Computed values

AgPdSn<sub>8</sub> [C222]
functional: PET-OMat-S (machine-learned potential)
heat of formation: -0.11 eV/atom

Bi<sub>2</sub>Ge<sub>2</sub>Te<sub>5</sub> [Cm]
functional: WC
remark: doubtful: it includes the strain energy of another functional's geometry
heat of formation: -0.10 eV/atom
measured: Bi2Ge2Te5 (P-3m1): formation enthalpy = -0.2418 eV/atom (powder, 298 K, EMF of concentration cells)

In<sub>3</sub>NP<sub>2</sub> [P3m1]
functional: WC
remark: doubtful: it includes the strain energy of another functional's geometry
heat of formation: 0.01 eV/atom

N<sub>6</sub>Ti<sub>5</sub>Zr [C2/m]
functional: PET-OMat-S (machine-learned potential)
heat of formation: -1.76 eV/atom

Ni<sub>4</sub>Sb<sub>4</sub>ScY<sub>3</sub> [P-43m]
functional: PBEsol
heat of formation: -0.94 eV/atom

HfZrS3Se [P3m1]
functional: LDA
remark: doubtful: it includes the strain energy of another functional's geometry
heat of formation: -1.61 eV/atom

As<sub>2</sub>Ga<sub>8</sub>P<sub>5</sub>Sb [R3m]
functional: PW91
heat of formation: -0.34 eV/atom

HgMg<sub>5</sub>Te<sub>6</sub> [P3m1]
functional: LDA
heat of formation: -0.72 eV/atom

Cr<sub>2</sub>K<sub>2</sub>O<sub>7</sub>Zn<sub>2</sub> [Pnn2]
functional: PBE+U
heat of formation: -1.88 eV/atom

Nb<sub>2</sub>Pt<sub>3</sub>SSe<sub>9</sub> [P3m1]
functional: optB88-vdW
remark: doubtful: it includes the strain energy of another functional's geometry
heat of formation: -0.50 eV/atom

Co<sub>4</sub>HfSi<sub>4</sub>Ti [Cmmm]
functional: RPBE
heat of formation: -0.64 eV/atom

AlGaMgO<sub>4</sub> [R3m]
functional: MACE-MPA-0 (machine-learned potential)
heat of formation: -2.51 eV/atom

AlGeHf<sub>3</sub>Zr<sub>3</sub> [R-3]
functional: PBEsol
heat of formation: -0.28 eV/atom

Al<sub>3</sub>AsGa<sub>3</sub>P<sub>5</sub> [Pmm2]
functional: PBE
heat of formation: -0.50 eV/atom

Gd2Au2GaSb [P-6m2]
functional: PBEsol
heat of formation: -0.81 eV/atom

NbW2O8 [Cmmm]
functional: PW91
heat of formation: -2.30 eV/atom